DFT results

As measured, unstrained Ba2CaWO6 (I4/m) has a volume of 14.81 Å³/atom (diffraction). When Ba2CaWO6 (C2/m) (-1% strain applied along the [001] axis) is calculated with DFT (LDA), the volume is 14 Å³/atom.
When Pb3CdSn2Te6 (Amm2) is calculated with WC, the volume is 32 Å³/atom.
When TaMn4Rh (F-43m) is calculated with DFT-PBEsol, the volume is 12 Å³/atom.
When Sr2MgTe3 (P-3m1) is calculated with DFT-PBEsol, the volume is 32 Å³/atom.
We ran DFT-r2SCAN on Ti3Sn (Pm-3m) and found that its volume is 18 Å³/atom.
When CdHgZn2Te4 (I-4) is calculated with DFT (LDA), the volume is 30 Å³/atom.
When C14 Be2W (P63/mmc) is calculated with DFT-HSE06, the volume is 10 Å³/atom.
Experiment gives unstrained WO2 (P21/c) a volume of 11.09 Å³/atom (diffraction). When WO2 (Fm-3m) ((001) biaxial strain, ε = -0.5%) is calculated with DFT-PBEsol, the volume is 10 Å³/atom.